Simulation summary

PtS2 (platinum sulfide), two-dimensional structure, biaxial in-plane strain ε = +2% by GGA-PBEsol -> reciprocal of the direction-averaged inverse hole effective mass 0.765 m_e, strain energy E_s 9.268 meV atom⁻¹, mean normal membrane stress (tension positive) 2.141 N/m
Mg-Ag-Au compound Mg4Ag3Au (#229), (001) biaxial strain, ε = -1.5% by MACE-MPA-0 (machine-learned potential) -> strain energy E_s 1.193 meV atom⁻¹, mean in-plane stress σ_∥ (positive = tensile) -0.681 GPa
Fe-Ni compound Fe4Ni (#166) by EAM (force field) -> modulus of rigidity (Hill average) 67.87 GPa, polycrystalline Young's modulus (Hill) 178.7 GPa, stiffness matrix element C11 285.5 GPa, stiffness matrix element C12 114.9 GPa, stiffness matrix element C13 87.26 GPa, stiffness matrix element C33 312.6 GPa
Pb3TiZr2O9 (lead titanium zirconium oxide) (#65), pressurized to 12 GPa by PET-OMAD-S (machine-learned potential) -> volume per atom 13 Å^3/atom
Co3Ni2Si10 (cobalt nickel silicide) (#12), (001)-plane biaxial strain: -4.5%, cell clamped out of plane by PET-OMat-S (machine-learned potential) -> strain energy E_s 69.73 meV atom⁻¹, mean in-plane stress σ_∥ (positive = tensile) -21.11 GPa
InAlN2 (P3m1) by PET-OMat-S (machine-learned potential) -> volume per atom 13 Å^3/atom
MgZn2O3 (magnesium zinc oxide) (#186) by mBJ -> calculated electronic band gap 3.2 eV [experiment: MgZn2O3 (alloy, P63mc): band gap = 3.99 eV (film, optical transmission)]
rock-salt BaS (#225), +1% uniaxial deformation along [110] by GGA-PBEsol -> calculated electronic band gap 2.0 eV [experiment: unstrained BaS (rock salt, Fm-3m): band gap = 3.78 eV (indirect)]
β′-RuTa, (110) biaxial strain, ε = +1% by GGA-PBE -> calculated electronic band gap 0.0 eV
PtO (platinum oxide) (#131) by SCAN -> formation energy -0.4 eV/atom [experiment: formation enthalpy = -71.6 kJ/mol (298 K)]
Pb2ZrHfO6 (P4/mmm), on the lattice of Pb2ZrTiO6 by optB86b-vdW -> calculated electronic band gap 2.4 eV
BiY4AsO4 (#12), -3% uniaxial deformation along [010] by MACE-MPA-0 (machine-learned potential) -> volume per atom 19 Å^3/atom